DFT results

layered LiNbO2
functional: r2SCAN meta-GGA
mean mass of the heavier carrier: 2.71 mₑ

rock-salt LaSb (Fm-3m)
functional: PBEsol, Reuss's bound at 300 K
Reuss bulk modulus at 300 K by PBEsol: 55.4 GPa
measured: bulk modulus 71.5 GPa

tetragonal K2Cu2TiS4 (P42/mcm)
functional: r2SCAN meta-GGA
density: 3.22 g/cm³
energy above competing phases: -66 meV/atom
cohesive energy: 4.12 eV/atom

cubic SnSi2N4 (Fd-3m)
functional: r2SCAN meta-GGA
formation energy: -0.64 eV/atom

Li2ZnBr4 (Pmn21)
functional: r²SCAN+rVV10
hydrostatic piezoelectric coefficient: 1.5 pC/N
least principal strain coefficient in a field along the polar axis: -10.2 pC/N
largest piezoelectric shear coefficient: 20.0 pC/N
largest coupling of a shear thickness vibration: 6.7 %

hexagonal Li5MgSiP (P-6m2)
functional: r2SCAN meta-GGA
volume: 16.6 Å³/atom

monoclinic TaO2(ClO2) (P21)
functional: r²SCAN+rVV10
lowest optical vibration: 47 cm⁻¹
highest vibration at Γ, with the longitudinal shift: 960 cm⁻¹
total width of the hyperbolic ranges: 588 cm⁻¹
lowest polar vibration: 83 cm⁻¹

orthorhombic LiAg2Sb (Cmcm)
functional: r2SCAN meta-GGA
volume: 20.8 Å³/atom

orthorhombic Na3PSe2S2 (Fmm2)
functional: r²SCAN+rVV10
energy above competing phases: 0 meV/atom

Sr3Ga2Ge4O14 (P321)
functional: r2SCAN meta-GGA
formation energy: -2.34 eV/atom

trigonal Na2SrO2 (P-3m1)
functional: r²SCAN+rVV10
magnetic moment: 0.00 μB/atom

LiSbP2Se6 (P21/c)
functional: G0W0 with spin-orbit coupling
theoretical band gap: 2.39 eV

rhombohedral HgBi (R-3m)
functional: r²SCAN+rVV10
magnetic moment: 0.00 μB/atom

rhombohedral CuTaBr3Cl3 (R3)
functional: LAK
theoretical excess of the least direct gap over the band gap in LAK: 0.08 eV

Ti2Ta4ZnGe (P4/mmm)
functional: r2SCAN meta-GGA
formation energy: -0.20 eV/atom

Cu2NiMnO6 (R3)
functional: r²SCAN+U
formation energy: -1.14 eV/atom

monoclinic La3Ac3B2N7 (Cm)
functional: r²SCAN+rVV10
spin polarisation of the current, negative for the minority spin: 0.0 %
root-mean-square Fermi velocity: 4.14 10⁵ m/s
lowest plasma frequency of any direction: 0.43 eV
resistivity times mean free path: 112.3 10⁻¹⁶ Ω m²
resistivity times mean free path, along the best axis: 43.6 10⁻¹⁶ Ω m²
resistivity times mean free path, along the worst axis: 953.3 10⁻¹⁶ Ω m²

tetragonal Li2CdSiTe4 (P-42m)
functional: HSE06 hybrid DFT
magnetic moment: 0.00 μB/atom

TbOI (P4/nmm), temperature: 300
functional: Boltzmann equation in r²SCAN+rVV10
mean lattice thermal conductivity at 300 K by the Boltzmann equation in r2SCAN: 6.91 W/(m K)
lattice thermal conductivity in its worst direction at 300 K by the Boltzmann equation in r2SCAN: 0.76 W/(m K)
ratio of the lattice thermal conductivity in r2SCAN with dispersion forces at 300 K in the best direction to that in the worst: 13.2
mean width of the phonons, as a share of their frequency, in r2SCAN with dispersion forces at 300 K: 1.4 %
share of the lattice thermal conductivity that is tunnelling between modes at 300 K by the Boltzmann equation in r2SCAN: 1 %

AgZnF3 (Pm-3m)
functional: HSE06 hybrid DFT
formation energy: -1.91 eV/atom

tetragonal Mn2FeP2 (P-4m2)
functional: r2SCAN meta-GGA
formation energy: -0.46 eV/atom

monoclinic NaNbO2(OH)2 (Pc)
functional: r2SCAN meta-GGA
magnetic moment: 0.00 μB/atom

rhombohedral AgBe2AlS4 (R3m)
functional: r2SCAN meta-GGA
formation energy: -1.02 eV/atom

monoclinic Na2NbWO5N (Pc)
functional: r²SCAN+rVV10
magnetic moment: 0.00 μB/atom

wurtsalt ZnZrN2
functional: r²SCAN+rVV10
volume: 12.2 Å³/atom

rhombohedral ZnHf(BO3)2 (R-3), gap: G0W0
functional: the Bethe-Salpeter equation (on r²SCAN's bands, from G0W0's gap)
theoretical photon energy of the first bright exciton (counted from G0W0's gap): 6.58 eV

hexagonal UMoB4 (P6/mmm)
functional: DFT (PBE)
density: 10.58 g/cm³
cohesive energy: 6.81 eV/atom
states at Fermi level: 0.79 per eV per atom

MnGe3Te4 (R3m)
functional: r²SCAN+rVV10
volume: 26.2 Å³/atom

ZrTeSe (P-3m1)
functional: DFT (PBEsol)
phonon-limited resistivity at 300 K along the best direction: 53.12 μΩ cm
ratio of the highest to the lowest resistivity by direction: 7.96
phonon-limited resistivity at 77 K by Ziman's formula: 13.70 μΩ cm
rise of the phonon-limited resistivity with temperature at 300 K: 0.35 % per K
Drude lifetime of the electrons at 300 K: 10.0 fs
plasma energy in PBEsol: 2.56 eV

tetragonal ThGa2 (I41/amd)
functional: r2SCAN meta-GGA
formation energy: -0.74 eV/atom
measured: formation enthalpy -165.3 kJ/mol (298.15 K, high-temperature gallium solution calorimetry)

cubic Mg2RhSb (Fm-3m)
functional: r2SCAN meta-GGA
formation energy: -0.23 eV/atom

trigonal Ti2Mo (P-3m1)
functional: r2SCAN meta-GGA
volume: 16.3 Å³/atom